Computed values

When Li2MgS2 (R3m) is calculated with r2SCANh, the mean atomic volume is 18.8 A^3/atom.
We ran DFT-r2SCAN on orthorhombic rubidium copper trifluoride (RbCuF3) (Pbam, orthorhombic) and found that its mean atomic volume is 13.9 A^3/atom.
We ran DFT-r2SCAN on tetragonal CoCuK2O4 (I-4, tetragonal) and found that its mean atomic volume is 14.5 A^3/atom.
When Zr2BeB3 (Pmma) (no spin) is calculated with DFT-r2SCAN, the mean atomic volume is 11.0 A^3/atom.
We ran r2SCAN+D4 on C2H7As (P-1) and found that its mean atomic volume is 10.2 A^3/atom.
When monoclinic TaHfLuO6 (Pc, monoclinic) is calculated with DFT-r2SCAN, the mean atomic volume is 11.7 A^3/atom.
When MnCrIr2O5F3 (Pmn21) is calculated with r2SCAN+U, the mean atomic volume is 11.2 A^3/atom.
When triclinic FeMnP2O7 (P1, triclinic) is calculated with r2SCAN+U, the mean atomic volume is 11.3 A^3/atom.
We ran DFT-r2SCAN on orthorhombic Co3YSi2 (Imma, orthorhombic) (spin polarization neglected) and found that its mean atomic volume is 13.3 A^3/atom.
We ran DFT-r2SCAN on tetragonal In13Zr4Mg3 (P4/m, tetragonal) and found that its mean atomic volume is 22.2 A^3/atom.
When tetragonal ZnRh2KP (P4/nmm, tetragonal) is calculated with DFT-r2SCAN, the mean atomic volume is 22.3 A^3/atom.
When tetragonal UPTe (I4/mmm, tetragonal) is calculated with DFT-PBE, the mean atomic volume is 23.6 A^3/atom. As measured, UPTe (I4/mmm) has a volume of 23.85 Å³/atom (diffraction).
When PbThF6 (P321) is calculated with r2SCAN+rVV10, the mean atomic volume is 14.2 A^3/atom.
When Ni2MnS3 (P63/mmc) is calculated with r2SCAN+rVV10, the mean atomic volume is 14.7 A^3/atom.
We ran r2SCAN+rVV10 on monoclinic MnOCl2·2H2O (C2/m, monoclinic) and found that its mean atomic volume is 11.1 A^3/atom.
We ran DFT-PBE on CaCuN (I4/mmm) and found that its mean atomic volume is 16.4 A^3/atom.